Sm3InS6 (Pnnm): theory against experiment

### Volume
| source | value | notes |
|---|---|---|
| r2SCAN | 22.36 Å³/atom | calculated |
| expt. | 21.95 Å³/atom | diffraction |